{"formula": "1T-titanium(IV) sulfide", "sg": "P-3m1", "case": "[11-20], [1-100] shear strain component = +1.12%", "xc": "HISS", "computed electronic band gap [eV]": 0.89, "experiment": "unstrained TiS2 (P-3m1): band gap = 0.2 eV (approximate, degenerate semiconductor)"}
{"formula": "Hf2WTiSi4", "sg": "Pmm2", "xc": "r²SCAN+SOC", "remark": "doubtful: it includes the strain energy of another functional's geometry", "ΔH_f [eV atom⁻¹]": -0.29}
{"formula": "LuCoC2", "sg": "Amm2", "case": "[001], [010] shear strain component = +2.25%", "xc": "HSE12", "lowest zone-centre optic mode frequency (negative when imaginary) [cm⁻¹]": 158.9}
{"formula": "Sr4Mn4SnGe3", "sg": "I4mm", "xc": "DFT-r2SCAN", "remark": "not the ground state; doubtful", "θ_D^el [K]": 283.7}
{"formula": "BaSnO3", "sg": "R-3c", "xc": "DFT-HSE06", "remark": "doubtful", "volume per atom [Å3/atom]": 14.0, "experiment": "BaSnO3 (Pm-3m): volume = 13.87 Å³/atom (diffraction)"}
{"formula": "KNa2AuO2", "sg": "Pnnm", "xc": "r²SCAN50+SOC", "computed min. direct gap [eV]": 6.337}
{"formula": "Ta2CTe2", "sg": "R-3m", "xc": "HSE06+D3(BJ)", "K_0 [GPa]": 87}
{"formula": "CsRbK4Te2H2", "sg": "I4/mmm", "case": "-4.5% uniaxial strain along [110]", "xc": "DFT-r2SCAN", "volume per atom [Å3/atom]": 32.6}